trigonal Ba5Ta4O15 (space group P-3m1), substitutional Ir on the Ta site (IrTa) (3-fold site), substitution level 1/4 by PBE0 (remark: doubtful: the run may have ended in a false, metastable or unconverged electronic or spin state) -> calculated largest eigenvalue gap in the neighborhood of the Fermi level 1.474 eV, calculated ε(lowest unoccupied) − ε(highest occupied) 0.000 eV; vs observed: undoped Ba5Ta4O15 (P-3m1): band gap = 3.98 eV (powder, UV-vis diffuse reflectance)
spinel Sc2CdS4 by PBEsol -> refractive index difference n_e − n_o 0.000
NaAuGe (space group Imm2) by r2SCAN+SOC -> mean density of states in a window of roughly ±0.4 eV centred on E_F 0.279 states/eV per atom
orthorhombic Co4RhNiAl6 (space group Imm2) by HSE06 (remark: doubtful) -> mixing enthalpy with respect to Immm Rh5NiAl6 and Immm Co5NiAl6 -21.73 meV atom⁻¹
Pd6Cu6In2Sn (space group C2/m) by PBEsol -> mean density of states in a window of roughly ±0.4 eV centred on E_F 0.384 states/eV per atom, mixing enthalpy with respect to C2/m Pd2Cu2Sn and C2/m Pd2Cu2In 0.571 meV atom⁻¹
orthorhombic BaPbTi2O6 (space group Amm2), neutral Ti-site vacancy (VTi), 30-atom supercell, referenced to the pure elements by r2SCAN -> formation enthalpy 13.63 eV
Ti3PN (space group Cmcm) by PBEsol -> formation energy -1.56 eV/atom
tetragonal TiCo4Ni4 (space group I4/mmm) by SOGGA -> calculated E_g 0.00 eV
NiBi2F8, neutral F-site vacancy (VF) (next to 1 Ni) in a sheet, supercell of 33 atoms by HISS -> calculated largest eigenvalue gap in the neighborhood of the Fermi level 2.756 eV, calculated ε(lowest unoccupied) − ε(highest occupied) 2.068 eV, total magnetization of the cell 5 μ_B, maximum local spin moment 1.811 μ_B
tausonite (strontium titanate), substitutional C on the O site (CO), substitution level 1/24 by PBEsol -> substitution energy 8.86 eV
L12 TiPt3 by MACE-MPA-0 (machine-learned potential) -> cell volume per atom 15.3 Å^3/atom; vs observed: volume = 14.80 Å³/atom (diffraction)
orthorhombic La2Au4GaGe3 (space group C222), substitutional Sn on the Ge site (SnGe) (4-fold site), substitution level 1/9 by MACE-MPA-0 (machine-learned potential) -> substitution energy 0.01 eV
AgMnO2 (space group C2/m) by HSE06 (remark: not the ground state) -> maximum local spin moment 3.519 μ_B
double perovskite Ca2FeSbO6, neutral Ca-site vacancy (VCa), 40-atom supercell, referenced to the pure elements by r2SCAN+rVV10 (remark: not the ground state; doubtful: it includes the strain energy of another functional's geometry) -> formation enthalpy 9.09 eV
orthorhombic AuAl (space group Pnma), substitutional Tl on the Al site (TlAl), 12.5% Tl-doped by r2SCAN -> unit cell dimension a 6.433 Å, b lattice parameter 3.514 Å, unit-cell parameter c 6.348 Å, doped-site bond distance d_avg, averaged over the 8 nearest neighbours 2.939 Å, volume change per atom 3.901 %
monoclinic Zr5C4N (space group C2/m), neutral Zr-site vacancy (VZr) (site 3 of 3), supercell of 30 atoms by HISS -> mean density of states in a window of roughly ±0.4 eV centred on E_F 0.195 states/eV per atom
Pt2In3, slab model of the (0001) surface, ≈11-Å-thick layer by optB88-vdW (remark: doubtful) -> electron work function 4.41 eV
rhombohedral HfTa2VC3 (space group R3m), neutral C-site vacancy (v_C) (next to 6 Ta), 28-atom supercell, referenced to the pure elements by HSE06 (remark: doubtful: it includes the strain energy of another functional's geometry) -> formation enthalpy 0.31 eV
tetragonal Sr2Sc2Bi2S (space group I4/mmm) by LDA (remark: doubtful: it includes the strain energy of another functional's geometry) -> formation energy -1.28 eV/atom
Hf4NbVGe4 (space group P4/m) by LDA -> mean density of states in a window of roughly ±0.4 eV centred on E_F 0.577 states/eV per atom
tetragonal NbGeAs(100) surface (space group P4/nmm), 7.1 Å slab by PBEsol+DMFT -> largest screened d-shell local moment in the paramagnetic phase 0.277 μ_B, maximum instantaneous local moment of a d shell 1.786 μ_B, ratio of the quasiparticle effective mass to the band mass 1.161
wurtz-stannite Cu2HgSiSe4, substitutional Te on the Hg site (TeHg), substitution level 1/4 by N12 (remark: doubtful) -> total magnetization of the cell 0.395 μ_B, maximum local spin moment 0.075 μ_B
CrAs2 (space group Cmc21), (100) surface, 9.1 Å film by PBEsol (remark: doubtful) -> electron work function 4.53 eV
monoclinic HgZn2SSe2 (space group Cm), substitutional As on the Se site (AsSe) (next to 2 Hg and 2 Zn), substitution level 1/12 by r2SCAN -> calculated largest eigenvalue gap in the neighborhood of the Fermi level 0.750 eV, calculated ε(lowest unoccupied) − ε(highest occupied) 0.000 eV
3R-niobium diselenide, substitutional Bi on the Se site (BiSe) (site 1 of 2), substitution level 1/32 by LDA (remark: doubtful: it includes the strain energy of another functional's geometry) -> substitution energy 1.40 eV
Sc5ZrIn4 (space group P4/mmm), (101) surface, 9.7 Å film by PBEsol -> mean density of states in a window of roughly ±0.2 eV centred on E_F 1.110 states/eV per atom
Ta2Ni3 (space group P4/nmm), (110) surface, 6.6 Å film by r2SCAN -> calculated E_g 0.00 eV
hexagonal HfTiN2(11-20) surface (space group P6_3/mmc), 6.1 Å slab by mBEEF -> electron work function 3.51 eV
Fr3Cu3As2 (space group R-3m), Ge substituting for As, 1 in 8 by ωB97X (remark: doubtful) -> calculated largest eigenvalue gap in the neighborhood of the Fermi level 4.955 eV
orthorhombic YRhGe (space group Pnma) by r2SCAN+D3(BJ) -> mean density of states in a window of roughly ±0.4 eV centred on E_F 0.471 states/eV per atom
B4PAs2Sb (space group Cm), (010) surface, 3.4 Å film by PBEsol+D3(BJ) -> calculated E_g^dir 1.332 eV
monoclinic WSi7GeC7 (space group Cm), closely spaced impurity pair by PBEsol -> mean density of states in a window of roughly ±0.4 eV centred on E_F 0.212 states/eV per atom